LuB6 (space group Pm-3m, No. 221) by BLYP => K_0 167 GPa
YGaAl2N4 (space group P-42m, No. 111), cell parameters taken from ScGaAl2N4 by PET-OMat-S (machine-learned potential) => K_0 199 GPa
HgCdSTe (space group P3m1, No. 156) by MACE-MPA-0 (machine-learned potential) => K_0 39 GPa
2H delafossite CuInO2 by MACE-MPA-0 (machine-learned potential) => K_0 109 GPa
Ca2AsBr (space group P-6m2, No. 187) by optB88-vdW => K_0 33 GPa
rutile WO2 (space group P42/mnm, No. 136) by GGA-PBEsol => K_0 313 GPa
Cr3MoN2 (space group Imm2, No. 44) by MACE-MPA-0 (machine-learned potential) => K_0 200 GPa
bct Sn (space group I4/mmm, No. 139) by WC => K_0 53 GPa [experiment: bulk modulus = 56.65 GPa (body-centered tetragonal, high-pressure phase, extrapolated to zero pressure, diamond anvil XRD)]
HgCd2S2Se (space group P3m1, No. 156) by Stillinger-Weber (force field) => K_0 61 GPa
NiFe2 (space group Fm-3m, No. 225) by PET-OMat-S (machine-learned potential) => K_0 121 GPa [experiment: NiFe2 (alloy, Fm-3m): bulk modulus = 101.6 GPa (298 K, adiabatic)]
CoPtNi2 (space group P2/m, No. 10) by SevenNet-0 (machine-learned potential) => K_0 240 GPa
Ti3ZrNb2N6 (space group P3m1, No. 156) by PET-OMat-S (machine-learned potential) => K_0 264 GPa
CoAg2Al (space group R-3m, No. 166) by EAM (force field) => K_0 134 GPa
wurtzite SiGe (space group P63mc) by r2SCAN meta-GGA => K_0 85 GPa
InGa3AlSb5 (space group Imm2, No. 44) by SevenNet-0 (machine-learned potential) => K_0 41 GPa
ordered InTe0.5S0.5 (space group Cm, No. 8) by PET-MAD-S 1.6 (machine-learned potential) => K_0 25 GPa
Sc5InN6 (space group P2/m, No. 10) by r2SCAN meta-GGA => K_0 208 GPa
Ta3Nb3C2B4 (space group P-3m1, No. 164) by MACE-MPA-0 (machine-learned potential) => K_0 309 GPa
ordered AlP0.75As0.25 (space group I-42m, No. 121) by MACE-MPA-0 (machine-learned potential) => K_0 95 GPa
Mg3GaN (space group Pm-3m) by GGA-PBEsol => K_0 77 GPa
trigonal Te (space group P3221, No. 154) by SevenNet-0 (machine-learned potential) (remark: doubtful: it relaxed to a cell whose proportions differ from the given one's by over 8%) => K_0 53 GPa [experiment: bulk modulus = 23.02 GPa (hexagonal)]
LiFeSnO4 (space group I-4m2, No. 119) by SevenNet-0 (machine-learned potential) => K_0 110 GPa
CuAu-ordered AgInSe2 (space group P-4m2, No. 115) by SevenNet-l3i5 (machine-learned potential) => K_0 44 GPa [experiment: AgInSe2 (chalcopyrite, I-42d): bulk modulus = 42 GPa]
InGa2Bi3 (space group P3m1, No. 156) by PET-OMAD-S (machine-learned potential) => K_0 38 GPa
BaSrCdAs2 (space group P3m1, No. 156) by GGA-PBEsol => K_0 42 GPa
TiTaC2 (space group P4/mmm, No. 123) by GGA-PBEsol => K_0 309 GPa
K2S3 (space group Pnma, No. 62) by PET-OMAD-S (machine-learned potential) => K_0 18 GPa
FeMoPSb (space group P3m1, No. 156) by MACE-MPA-0 (machine-learned potential) => K_0 119 GPa
NiPtAl3 (space group P3m1, No. 156) by SevenNet-l3i5 (machine-learned potential) => K_0 153 GPa
B1 BaO by GGA-PBE => K_0 70 GPa [experiment: bulk modulus = 75.4 GPa (rock salt, 298 K, adiabatic, Hill average of single-crystal constants, ultrasonic pulse)]
cubic perovskite CaNbO3 by SevenNet-0 (machine-learned potential) => K_0 179 GPa
Ta (space group Im-3m, No. 229) by revTPSS => K_0 212 GPa [experiment: bulk modulus = 200 GPa]